First-principles data

| Compound | Symmetry | System | Method | Remark | Result | observed |
|---|---|---|---|---|---|---|
| MgZn5O6 | P-3m1 | -3% uniaxial strain along [11-20] | PBEsol | - | computed energy gap 0.98 eV | - |
| cubic perovskite PbSnO3 | - | at p = 4 GPa | SCAN | - | atomic volume 13.2 Å^3/atom | PbSnO3 (Fd-3m) at ambient pressure: volume 15.39 Å³/atom (diffraction) |
| ScAlN2 | P4/mmm | - | r2SCAN | - | mh* (harmonic average over directions) 0.327 m_0 | - |
| HfSnS2Se2 | P3m1 | - | SevenNet-l3i5+D3(BJ) (machine-learned potential) | - | minimum optical phonon frequency ω_min at the Γ point (imaginary modes negative) 20.02 cm^-1 | - |
| Sc2ZnGeO6 | P-6m2 | - | PBEsol | - | atomic volume 11.2 Å^3/atom | - |
| SnSi2CGe2 | Imm2 | - | MACE-MPA-0 (machine-learned potential) | doubtful: it relaxed to a cell whose proportions differ from the given one's by over 8% | formation energy per atom 0.28 eV atom⁻¹ | - |
| Ni3In2S2 | R-3m | - | PBEsol | - | lattice constant a 5.319 Å; length of lattice vector c 13.40 Å; density ρ 7.128 g/cm3; mean nearest-neighbour distance 2.300 Å | a = 5.365, c = 13.541 Å (powder XRD) |
| cubic KCdF3 | Pm-3m | at p = 12 GPa | PBE0@PBE | - | computed minimum direct band gap 8.796 eV | - |
| NbO | Pm-3m | - | WC | - | atomic volume 12.3 Å^3/atom | volume 12.44 Å³/atom (diffraction) |
| Li2Zn | P6/mmm | - | PBEsol | without LO-TO splitting | ω_max(Γ) 391 cm^-1 | - |
| NbW3Se8 | P-6m2 | under biaxial strain of +3% in the (0001) plane | r2SCAN+rVV10 | without LO-TO splitting | ω_max(Γ) 304 cm^-1 | - |
| SnSi6C7 | R3m | uniaxial strain ε = -1.5% along [11-20] | GFN1-xTB (tight binding) | - | mh* (harmonic average over directions) 1.343 m_0 | - |
| marcasite-type RuP2 | - | - | PET-MAD-S 1.6 (machine-learned potential) | - | modulus of rigidity (Hill average) 122.1 GPa; modulus of elasticity (Hill average) 281.6 GPa; VRH Poisson's ratio 0.153; longitudinal acoustic velocity (polycrystalline average) 6.955 km s⁻¹; transverse acoustic velocity vT in polycrystalline form 4.450 km s⁻¹; Debye characteristic temperature from elastic data 595.0 K | - |
| MgHfO3 | P4mm | - | LDA | - | electron effective mass 0.39 m_0 | - |
| Mn3Co4 | R-3m | under biaxial strain of -1% in the (0001) plane | MEAM (force field) | - | E_strain 2.207 meV/atom; ⟨σ∥⟩ (tension positive) -3.165 GPa | - |
| defect chalcopyrite HgAl2Se4 | I-4 | at p = 2 GPa | optB88-vdW | - | atomic volume 25.3 Å^3/atom | HgAl2Se4 (I-4) at ambient pressure: volume 24.99 Å³/atom (diffraction) |
| BaVCrO4 | Pmmn | - | r2SCAN | - | maximum site-projected spin moment 2.830 Bohr magnetons | - |
| SiO2 | Ima2 | under biaxial strain of +0.75% in the (100) plane | HSE06@PBE | - | computed minimum direct band gap 7.695 eV | unstrained SiO2 (P42/mnm): optical gap 8.75 eV (single crystal, 290 K, optical absorption threshold) |
| Ca2LaRuO6 | R-3 | with the lattice vectors of Ba2LaRuO6 | PBEsol | - | mean nearest-neighbour distance 2.135 Å; average distance from the Ca site to its 9 nearest neighbors 2.767 Å | - |
| LiSnS3 | P4mm | - | PBEsol | - | atomic volume 23.7 Å^3/atom | - |
| OsAl2 | I4/mmm | +1.6% biaxial strain in the (001) plane, other dimensions held | PBE | - | mean nearest-neighbour distance 2.657 Å; smallest first-neighbour distance of osmium 2.657 Å; longest Os bond length in the first coordination shell 3.235 Å | - |
| MnCoAlSn | F-43m | - | PBE | - | magnetic moment 1.07 μB per atom | - |
| MoTe2 | - | free-standing 2D crystal | LDA | - | computed energy gap 1.21 eV | - |
| Ga4Sb3Bi | Amm2 | - | PBE | - | atomic volume 30.8 Å^3/atom | - |